First-principles data

1. ErYO2(SeO4) (P21/c): r2SCAN+rVV10 ρ 6.02 g/cm3, energy above the convex hull of competing phases 36 meV/atom
2. CaFeSi (P-6m2): r2SCAN ρ 3.24 g/cm3, energy above the convex hull of competing phases 260 meV/atom, atomization energy per atom 3.96 eV/atom
3. Mg3MoN4 (Pmn21): DD-RSH-CAM with spin-orbit coupling calculated energy band gap 5.09 eV
4. MgSc3GeN5 (Pm): r2SCAN ΔEf -1.34 eV/atom
5. SnWO3 (P1): r2SCAN+rVV10 calculated minimum direct energy gap 0.17 eV
6. Ag2MnSe3S (P3m1): r2SCAN+rVV10 V/N 20.7 A^3/atom
7. La2AlN3 (C2/c): the learned potential PET-MAD, at its own relaxed structure and not DFT's volume V after geometry optimisation with a machine-learned force field 15.22 A^3/atom, formation energy ΔEf with structures relaxed and evaluated by a machine-learned interatomic potential -1.583 eV/atom, MLIP energy above competing phases (MLIP-relaxed structures) 35 meV/atom
8. Ru2AgP3 (Pm): PET-MAD, harmonic, on a structure that the potential relaxed and DFT didn't frequency of the softest zone-centre optic mode with a machine-learning interatomic potential (negative when imaginary) 19 cm^-1, highest zone-centre mode wavenumber from an ML force field neglecting LO/TO splitting 551 cm^-1, lowest vibrational wavenumber among modes that double the unit cell (machine-learned force field, negative when imaginary) 9 cm^-1, frequency of the most unstable phonon mode with a machine-learned interatomic potential (negative, or 0 if all modes are stable) 0 cm^-1, highest phonon frequency from a machine-learned interatomic potential 551 cm^-1, average phonon frequency from a machine-learning interatomic potential 239 cm^-1
9. Nb2Fe (P42/mnm): PBEsol magnetic moment 0.00 μ_B/atom
10. Al2WN4 (Pc): r2SCAN magnetic moment 0.00 μ_B/atom
11. ScMgCF (P63mc): r2SCAN compression modulus 102 GPa
12. Sc15Si20Bi6 (P-62m), spin-restricted: r2SCAN+rVV10 V/N 20.1 A^3/atom
13. Ba2GaSe3 (P-1): r2SCAN calculated energy band gap 1.99 eV
14. LiAg2Cl3 (P-3m1): HSE06 calculated energy band gap 3.29 eV
15. SrAgAuGe (Pmm2): r2SCAN ρ 8.34 g/cm3, energy above the convex hull of competing phases 13 meV/atom, atomization energy per atom 3.54 eV/atom, total density of states (TDOS) at EF 0.36 per eV per atom
16. ZrNbC2 (R-3m): r2SCAN V/N 12.1 A^3/atom
17. RbTiCdAs2 (Cmmm): r2SCAN V/N 28.1 A^3/atom
18. Nb3V2Mn7 (R3m), (11-20)-oriented surface: r2SCAN surface energy σ 2.22 J/m2
19. B2S3 (I213): r2SCAN compression modulus 8 GPa
20. MnPd2Zn (Pmma), (210)-oriented surface: r2SCAN E_vac − EF 4.51 eV
21. Fe2O3 (Imma): r2SCAN+U V/N 11.1 A^3/atom [experimental value: Fe2O3 (R-3c): volume = 10.06 Å³/atom (diffraction)]
22. Fe17O24 (Pm): r2SCAN+U ΔEf -1.62 eV/atom
23. ScTcO4 (I41md): r2SCAN largest atom-resolved magnetic moment 1.10 μ_B, magnetization 0.34 T, energy of the lowest non-ferromagnetic order relative to the ferromagnetic state 9 meV per magnetic atom
24. MgZrAs2Se6 (P1): r2SCAN+rVV10 calculated energy band gap 1.30 eV
25. Sb2Po2Se (R-3m): r2SCAN+D4 elastic shear modulus 18 GPa, Young's modulus of elasticity 46 GPa
26. PtSn3O5 (Pc): r2SCAN+rVV10 ΔEf -1.49 eV/atom
27. W2B (I4/mcm), (312) surface: PBEsol E_vac − EF 4.65 eV
28. SnIr2O7 (C2221): r2SCAN+rVV10 (remark: the magnetic order is undecided) magnetic moment 0.07 μ_B/atom
29. HfNi2N (I4/mmm): r2SCAN largest atom-resolved magnetic moment 0.55 μ_B, magnetization 0.00 T, magnitude of the spin polarization at the Fermi level 0.00 %, energy of the lowest non-ferromagnetic order relative to the ferromagnetic state -12 meV per magnetic atom
30. Sc2Co2In (P4/mbm): r2SCAN (remark: the magnetic order is undecided) magnetic moment 0.37 μ_B/atom
31. Ti4CO2 (Pnma): r2SCAN+rVV10 magnetic moment 0.00 μ_B/atom
32. V2AgAl (P4/nmm): r2SCAN ρ 6.58 g/cm3, atomization energy per atom 4.12 eV/atom, total density of states (TDOS) at EF 0.46 per eV per atom